DFT results

formula, space group, case, theory, remark, result, measured
Zr-Cu-Cd compound ZrCu2Cd, Fm-3m, -, MS2, -, cell volume per atom 15.7 Å³/atom, -
platinum palladium nickel silicide PtPdNi2Si4, Pm, -, DFT (PBE), -, cell volume per atom 13.8 Å³/atom, -
Ge2SiN4, Cc, under biaxial strain of +1.2% in the (001) plane, DFT (PBEsol), -, energy difference ΔE with respect to the unstrained lattice 4.241 meV atom⁻¹; mean biaxial stress (tension positive) 5.285 GPa, -
tantalum germanide TaGe, P6_3/mmc, -, PW91, doubtful: it includes the strain energy of another functional's geometry, heat of formation 0.36 eV/atom, -
ruthenium aluminum nitride RuAlN, P4/nmm, -, optB86b-vdW, -, density of states within about 0.2 eV of the Fermi energy 0.366 states/eV per atom, -
hcp Al, P6_3/mmc, under biaxial strain of -2.4% in the (0001) plane, SCAN, doubtful, energy difference ΔE with respect to the unstrained lattice 7.859 meV atom⁻¹, -
Ti3Se4Te2, P-3m1, -, PBE+D3(BJ), -, heat of formation -0.98 eV/atom, -
TaNbRu2, P4/mmm, -, PET-OMat-S (machine-learned potential), -, Hill shear modulus 75.08 GPa; aggregate Young's modulus Y (VRH) 202.7 GPa; elastic modulus C11 353.9 GPa; elastic modulus C12 148.7 GPa; elastic modulus C13 176.5 GPa; elastic modulus C33 312.0 GPa, -
Sc5Y2N7, C2/m, -, PET-OMAD-S (machine-learned potential), -, Hill shear modulus 145.2 GPa; aggregate Young's modulus Y (VRH) 346.3 GPa, -
GeBiSbTe4, R-3m, -1% uniaxial strain parallel to [1-100], rVV10, -, avg. transverse strain εT 0.258 %, -
manganese zinc selenide MnZnSe2, C2/m, under biaxial strain of +1% in the (001) plane, DFT (PBEsol), -, length of lattice vector a 6.625 Å; length of lattice vector b 3.800 Å; length of lattice vector c 5.978 Å; ρ_calc 6.140 g/cc; mean distance to the closest neighbouring atom 2.656 Å; shortest Zn–neighbor distance in the first coordination shell 2.655 Å, "unstrained Zn0.5Mn0.5Se (alloy, wurtzite, P63mc): density 4.7869 g/cm³ (X-ray density, X-ray diffraction)"
CaSnHf2O6, Amm2, -, DFT (PBE), -, harmonic average of the effective mass of holes over crystal directions 0.711 m0, -
rhombohedral graphite (C), R-3m, +1.5% biaxial strain in the (0001) plane, DFT-LDA, "doubtful: the pseudopotential, basis or grid may have caused an error", cell volume per atom 8.6 Å³/atom, unstrained C (R-3m): volume 8.74 Å³/atom (diffraction)
Ga2NP, P3m1, -, DFT (PBEsol), -, density of states within about 0.2 eV of the Fermi energy 0.085 states/eV per atom, -
Sr3Fe2O5F2, I4/mmm, -, PBE+U, -, heat of formation -2.85 eV/atom, -
sodium manganese hydride NaMnH3, Pm-3m, under biaxial strain of -0.75% in the (111) plane, DFT (PBE), not the ground state, largest single-site spin moment (m_max) 3.669 μB, -